Computed values

Task: estimate the r²SCAN result for a Cu(Zn) center (site 3 of 6) in zinc(II) selenide (Cm) (substituted fraction x = 1/18).
Answer: calculated widest band gap in the vicinity of the Fermi level 1.470 eV and calculated occupied-unoccupied gap 0.000 eV
As measured, undoped ZnSe (phase not stated) has a band gap of 2.8 eV (77 K).

Q: What does LDA give for the (110) facet of Cs3IrH6 (Fm-3m) (film thickness 6.3 Å)?
A: The EA is 1.5 eV.

Q: What does r²SCAN give for TiIr3 (P6_3/mmc)?
A: The a-axis length is 5.486 Å, the c lattice constant is 4.398 Å, the D_calc is 18.10 g/cc, the ⟨dNN⟩ is 2.708 Å and the minimum interatomic distance is 2.705 Å.

Q: What does HSE give for a neutral V(Mo) center (14-fold site) in Mo3Si4 (I4/mmm) (35-atom cell, Si-rich growth conditions) (remark: doubtful: it includes the strain energy of another functional's geometry)?
A: The E_form is 2.5 eV.

Q: What does GGA-PBEsol give for S substituting for N (next to 3 Mo and 3 Ru) in TiMo2RuN4 (P-3m1) (1 in 16)?
A: The density of electronic states g(E) within roughly 0.4 eV on either side of the Fermi level is 0.600 states/eV per atom.

Q: What does r2SCAN+rVV10 give for the (10-10) facet of Sc4PtNi2Au (R-3m) (film thickness 3.9 Å) (remark: doubtful: it includes the strain energy of another functional's geometry)?
A: The surface energy is 1.7 J/m2.

Q: What does AM05 give for the (11-20) facet of Rb4PtAs2 (R-3m) (film thickness 11.6 Å)?
A: The density of electronic states g(E) within roughly 0.2 eV on either side of the Fermi level is 0.981 states/eV per atom.

Task: estimate the HSE result for a Sc(Ta) center (14-fold site) in Ta5Al3 (Fmmm) (substituted fraction x = 1/20).
Answer: density of electronic states g(E) within roughly 0.4 eV on either side of the Fermi level 0.383 states/eV per atom

Task: estimate the PET-OMAD-S (machine-learned potential) result for a neutral Al(i) center in Ba3Au4Al4 (I-42m) (33-atom simulation cell, with respect to the elemental phases).
Answer: E_form 1.4 eV

Task: estimate the PET-OMat-S (machine-learned potential) result for an As(Mo) center (6-fold site) in Mo3B2 (P4/mbm) (substituted fraction x = 1/18).
Answer: energy of substitution 3.1 eV

Task: estimate the HSE result for NpOS (P4/nmm) (remark: doubtful).
Answer: calculated band gap 0.0 eV

Task: estimate the r²SCAN result for a W(Cu) center in chalcopyrite copper gallium selenide (substituted fraction x = 1/10).
Answer: calculated widest band gap in the vicinity of the Fermi level 0.277 eV and calculated occupied-unoccupied gap 0.000 eV
Experiment gives undoped CuGaSe2 (I-42d) a band gap of 1.65 eV (optical absorption).

Task: estimate the GGA-PBEsol result for the (100) facet of SrAgIn2Sn (I4mm) (film thickness 9.2 Å).
Answer: workfunction 3.8 eV

Task: estimate the r2SCAN+SOC result for Nb2IrSi2 (C2/m).
Answer: density of electronic states g(E) within roughly 0.4 eV on either side of the Fermi level 0.445 states/eV per atom

Task: estimate the HSE result for TlAuSe (C2/m) (remark: doubtful: the average over energy may be far from the value at the Fermi level itself, and can even change the other way).
Answer: density of electronic states g(E) within roughly 0.4 eV on either side of the Fermi level 0.056 states/eV per atom

Q: What does r2SCAN+rVV10 give for the (11-20) facet of Mo3RuCo2Si3 (P3m1) (film thickness 3.9 Å)?
A: The density of electronic states g(E) within roughly 0.2 eV on either side of the Fermi level is 0.880 states/eV per atom.